Simulation summary

- CsPaO3 (space group No. 221): DFT (r2SCAN) Raman efficiency of the most intense line above 50 cm⁻¹ 0.0 10⁻⁹ per cm and steradian, total Raman dS/dΩ (non-LO modes with ω > 50 cm⁻¹) 0.0 10⁻⁹ per cm and steradian, maximum zone-center phonon frequency without the nonanalytic correction 326 cm⁻¹
- Sr2Ca2Dy2NiAl2O11 (space group No. 12): DFT (r2SCAN) Raman efficiency of the most intense line above 50 cm⁻¹ 28.4 10⁻⁹ per cm and steradian, total Raman dS/dΩ (non-LO modes with ω > 50 cm⁻¹) 168.3 10⁻⁹ per cm and steradian, strongest-peak-to-total Raman area ratio A_peak/A_total 17 %, maximum zone-center phonon frequency without the nonanalytic correction 865 cm⁻¹
- TeO2 (space group No. 19): r2SCAN+D4 Raman efficiency of the most intense line above 50 cm⁻¹ 814.8 10⁻⁹ per cm and steradian, total Raman dS/dΩ (non-LO modes with ω > 50 cm⁻¹) 2990.1 10⁻⁹ per cm and steradian, strongest-peak-to-total Raman area ratio A_peak/A_total 27 %, maximum zone-center phonon frequency without the nonanalytic correction 814 cm⁻¹; vs measured: TeO2 (P43212): highest zone-centre phonon = 786 cm⁻¹ (single crystal, 85 K, Raman scattering)